MACE-MPA-0 (machine-learned potential) run on CrZr4C2N3 [I4mm] (remark: not the ground state) finished: volume = 12 Å³ per atom
rev-vdW-DF2 run on Ge2STe3 [P-3m1] finished: volume = 25 Å³ per atom
PET-OMat-S+D3(BJ) (machine-learned potential) run on C8H28F6N2O4V2 [P-1] finished: volume = 9 Å³ per atom
GFN1-xTB (tight binding) run on Al4Ga2P3As3 [Pm] finished: volume = 22 Å³ per atom
optPBE-vdW run on Hg4BeTe5 [I-4] finished: volume = 34 Å³ per atom
SevenNet-0 (machine-learned potential) run on Ga3In5P4As4 [Cm] finished: volume = 26 Å³ per atom
r²SCAN+D3(BJ)-ATM run on C8H10BrNO [P-1] finished: volume = 10 Å³ per atom [experiment: volume = 10.09 Å³/atom (295 K, diffraction)]
DFT (PBEsol) run on InPt2U [I4/mmm] finished: volume = 19 Å³ per atom
r2SCAN meta-GGA run on AlIn3N2As2 [P3m1] finished: volume = 20 Å³ per atom
PET-OMAD-S (machine-learned potential) run on In5CuNi2 [Imm2], at 8 GPa finished: volume = 18 Å³ per atom
SCAN0 run on Rh2ScLaTe2 [P-4m2] finished: volume = 23 Å³ per atom
DFT (PBEsol) run on Co5NbTi4 [P4/mmm], -2.4% biaxial strain in the (100) plane finished: volume = 13 Å³ per atom
r2SCAN meta-GGA run on Fe6PtPdAg2 [P4mm] finished: volume = 14 Å³ per atom
r2SCAN meta-GGA run on copper germanium telluride (Cu2GeTe3) [Imm2], +1% uniaxial strain along [001] finished: volume = 27 Å³ per atom
DFT (PBEsol) run on SnNa2MgTe4 [I-4] finished: volume = 36 Å³ per atom
r²SCAN+D4 run on C14H8ClNO2 [P212121], at 4.5 GPa finished: volume = 9 Å³ per atom [experiment: C14H8ClNO2 (P212121) at ambient pressure: volume = 10.99 Å³/atom (294 K, diffraction)]
PET-MAD-S 1.6 (machine-learned potential) run on PbPd5P [P4/mmm] finished: volume = 16 Å³ per atom
PET-OMAD-S (machine-learned potential) run on Sn2PbCaTe4 [Imma], Imma order with 62% unlike pairs finished: volume = 32 Å³ per atom
GFN1-xTB (tight binding) run on Si5Ge6C [P3m1], -0.75% uniaxial strain along [0001] finished: volume = 21 Å³ per atom
rigid-ion Morse (force field) run on Ti2Ca3O7 [Imm2] (remark: doubtful) finished: volume = 12 Å³ per atom
HSE06 hybrid DFT run on TaScMg [I4mm] finished: volume = 21 Å³ per atom
HSE06 hybrid DFT run on potassium manganese chloride (KMnCl3) [Pm-3m] finished: volume = 26 Å³ per atom
WC run on Pb2AgPdCa [I-4m2] finished: volume = 25 Å³ per atom
r²SCAN+rVV10 run on In3AlN3As [Pm] finished: volume = 17 Å³ per atom